{"compound": "zinc-blende CdTe", "space_group": "F-43m", "system": "F on Te's site", "method": "HSE06", "transition level above valence band (+1/-1) [eV]": 1.42, "transition level below conduction band (+1/-1) [eV]": 0.15}
{"compound": "beta-CK₂O₃", "system": "silver substituting for potassium, atomic position 4e: 0, 0.33, 0.25", "method": "r2SCAN with HSE06 band edges", "unpaired electrons (charge +1)": 1, "unpaired electrons (charge 0)": 0.00, "unpaired electrons (charge -2)": 0.00}
{"compound": "AlIr₄Sc₃", "space_group": "Pmmm", "system": "(011) face, terminated by half a layer of ScIr, with IrAl beneath and, on the other side, terminated by half a layer of ScIr, with ScIr and ScIr beneath", "method": "r2SCAN", "mean surface energy [J/m²]": 2.43, "mean tensile surface stress averaged over directions [N/m]": 3.1}
{"compound": "CuAl2-type BCr₂", "system": "Cu as a dilute alloying solute", "method": "r2SCAN", "remark": "it replaces Cr; with a chemical potential of 0.0 eV for the replaced atom", "heat of solution from its element [eV]": 1.20}
{"compound": "Heusler Au₂InY", "space_group": "Fm3̄m", "system": "(100) face, YIn-terminated, with 2 Au beneath and, on the other side, terminated by 2 Au, with YIn beneath", "method": "r2SCAN", "mean surface energy [J/m²]": 1.21, "mean tensile surface stress averaged over directions [N/m]": 1.4}
{"compound": "AlC₂Nb₃", "space_group": "P6₃/mmc", "system": "neutral vacancy on the niobium sublattice, Wyckoff position 4f (1/3, 2/3, 0.13), Nb-rich conditions", "method": "r2SCAN", "formation energy [eV]": 4.10}
{"compound": "LiInBr4", "space_group": "C2/m", "method": "r2SCAN+rVV10", "volume [Å³ per atom]": 27.2}
{"compound": "Hf₂MgO₅", "space_group": "Cmcm", "system": "vacancy on the hafnium sublattice", "method": "HSE06", "transition level above valence band (+2/+1) [eV]": 1.08, "transition level below conduction band (+2/+1) [eV]": 5.37, "transition level above valence band (+1/0) [eV]": 1.36, "transition level below conduction band (+1/0) [eV]": 5.10, "transition level above valence band (0/-1) [eV]": 1.65, "transition level below conduction band (0/-1) [eV]": 4.80}
{"compound": "CdPSb", "space_group": "C2", "system": "sulfur substituting for phosphorus", "method": "HSE06", "transition level above valence band (+1/0) [eV]": 0.71, "transition level below conduction band (+1/0) [eV]": 0.00}
{"compound": "wurtzite-stannite Cu₂HgSe₄Si", "system": "aluminum substituting for silicon, at the defect's most favorable μ limit", "method": "r2SCAN with HSE06 band edges", "formation energy with Fermi level at valence band top (charge 0) [eV]": 0.77, "formation energy with Fermi level at valence band top (charge -1) [eV]": 0.80}
{"compound": "AlB₂", "space_group": "P6/mmm", "system": "(0001) face, terminated by half a layer of Al, with 2 B beneath", "method": "r2SCAN", "outer atoms move out from slab middle (Al) [Å]": -0.11}
{"compound": "BaIn", "space_group": "Cmcm", "system": "(010) face, Ba-terminated, with Ba and 2 In beneath", "method": "r2SCAN", "surface energy [J/m²]": 0.38}
{"compound": "c-BN", "system": "beryllium-carbon pair (Be_B–C_N)", "method": "HSE06", "remark": "shallow levels aren't counted", "highest stable charge [e]": 0, "lowest stable charge [e]": -2}
{"compound": "matlockite-type CaClF", "system": "(001) face, Cl-terminated, with Ca beneath, from the bulk band edges", "method": "HSE06", "ionization potential [eV]": 9.02}
{"compound": "AlGaSe₃", "space_group": "Cc", "system": "(010) face, AlSe₂-terminated, with Ga₂Se₂ beneath, from the bulk band edges", "method": "r2SCAN+rVV10", "electron affinity [eV]": 3.75}
{"compound": "B-Nb₂O₅", "space_group": "C2/c", "system": "titanium substituting for niobium", "method": "r2SCAN with HSE06 band edges", "remark": "further charges may be stable", "emission width at 300 K (electron capture at charge 0) [eV]": 0.63}
{"compound": "Al₂₀UV₂", "space_group": "Fd3̄m", "system": "(111) face, terminated by 3 Al, with 3 Al and 6 Al beneath", "method": "r2SCAN", "work function [eV]": 4.45}
{"compound": "O₆Ru₂Sr", "space_group": "P6₃/mcm", "system": "(101̄2) face, terminated by 2 O, with Ru beneath, from the bulk band edges", "method": "HSE06", "ionization potential [eV]": 7.11}
{"compound": "β-Li₃O₄Ta", "space_group": "C2/c", "system": "native lithium interstitial", "method": "r2SCAN with HSE06 band edges", "zero phonon line (hole capture at charge 0) [eV]": 4.98, "relaxation energy (hole capture at charge 0) [eV]": 1.37, "mean phonon energy (hole capture at charge 0) [meV]": 66, "lower bound on the Huang Rhys factor (hole capture at charge 0)": 20.7, "classical barrier to nonradiative capture (hole capture at charge 0) [eV]": 2.36, "emission peak if radiative (hole capture at charge 0) [eV]": 3.60}
{"compound": "ordered AlSb₀.₂₅As₀.₇₅", "space_group": "P4̄3m", "method": "r2SCAN+rVV10", "volume [Å³ per atom]": 24.3}
{"compound": "Sr2Al6O11", "space_group": "Pnnm", "method": "r2SCAN", "volume [Å³ per atom]": 11.8, "expt.": "volume 11.84 Å³/atom (diffraction)"}
{"compound": "LaFe₀.₂₅V₀.₇₅O₃", "space_group": "P2₁/c", "system": "configurationally random alloy", "method": "r2SCAN+U", "mean sizes of spin moments in atomic spheres (Fe) [μB]": 3.96, "mean sizes of spin moments in atomic spheres (V) [μB]": 1.49, "mean sizes of spin moments in atomic spheres (O) [μB]": 0.05}
{"compound": "cubic Laves phase Pd₂Sr", "system": "(111) face, terminated by half a layer of Pd, with Sr beneath", "method": "r2SCAN", "tensile surface stress averaged over directions [N/m]": 2.2}
{"compound": "ordered Hf₀.₅Zr₀.₅O₂", "space_group": "Pc", "system": "aluminum-titanium pair (Al_Zr–Ti_Hf), long-range-ordered alloy", "method": "r2SCAN", "binding energy (positive if they attract) (Al_Zr(0) + Ti_Hf(0) → Al_Zr–Ti_Hf(0)) [eV]": 0.16, "binding energy (positive if they attract) (Al_Zr(-1) + Ti_Hf(0) → Al_Zr–Ti_Hf(-1)) [eV]": 0.20, "binding energy (positive if they attract) (Al_Zr(-1) + Ti_Hf(-1) → Al_Zr–Ti_Hf(-2)) [eV]": -0.03, "binding energy (positive if they attract) (Al_Zr(-1) + Ti_Hf(-2) → Al_Zr–Ti_Hf(-3)) [eV]": -0.12}
{"compound": "Ag2CdGeS4", "space_group": "Pmn21", "system": "Cr on Ge's site", "method": "r2SCAN with HSE06 band edges", "unpaired electrons (charge +1)": 1, "unpaired electrons (charge 0)": 2, "unpaired electrons (charge -1)": 3}
{"compound": "FO₃TaZn", "space_group": "P1̄", "system": "cobalt substituting for zinc", "method": "HSE06", "transition level above valence band (-1/-2) [eV]": 5.94, "transition level below conduction band (-1/-2) [eV]": 0.03}
{"compound": "AlO₄V", "space_group": "C2/m", "system": "(001) face, terminated by 2 O, with Al beneath, from the bulk band edges", "method": "r2SCAN", "ionization potential [eV]": 7.57}
{"compound": "zinc-blende InSb", "space_group": "F-43m", "system": "Te on Sb's site, in the growth that favours it most", "method": "r2SCAN+rVV10 with HSE06 band edges", "remark": "further charges may be stable", "formation energy with Fermi level in mid gap [eV]": 0.02}
{"compound": "Cl₃MgRb", "space_group": "P6₃/mmc", "system": "(101̄1) face, terminated by Cl (out of RbCl), with Mg, 2 Cl, Mg, RbCl₃, Mg, 2 Cl, Mg, RbCl and RbCl₃ beneath, from the bulk band edges", "method": "HSE06", "electron affinity [eV]": 1.64}
{"compound": "AuGaS2", "space_group": "Cc", "system": "S vacancy, site 4a at 0.26 0.17 0.77, in the growth that favours it most", "method": "r2SCAN with HSE06 band edges", "remark": "further charges may be stable", "formation energy with Fermi level at valence band top (charge +2) [eV]": 1.62, "formation energy with Fermi level at valence band top (charge 0) [eV]": 1.44, "formation energy with Fermi level at valence band top (charge -1) [eV]": 2.92, "formation energy with Fermi level at valence band top (charge -2) [eV]": 5.09, "formation energy with Fermi level at valence band top (charge -3) [eV]": 7.66}
{"compound": "zinc-blende GaAs", "space_group": "F-43m", "system": "S on As's site next to Se on As's site", "method": "r2SCAN", "remark": "the host may rearrange around S_As–Se_As(0)", "transition level above valence band (+2/0) [eV]": 0.95}
{"compound": "ordered Cd₀.₅Zn₀.₅SnAs₂", "space_group": "I4̄", "system": "(001) face, terminated by half a layer of As, with ZnSn beneath, from the bulk band edges", "method": "HSE06", "ionization potential [eV]": 5.26}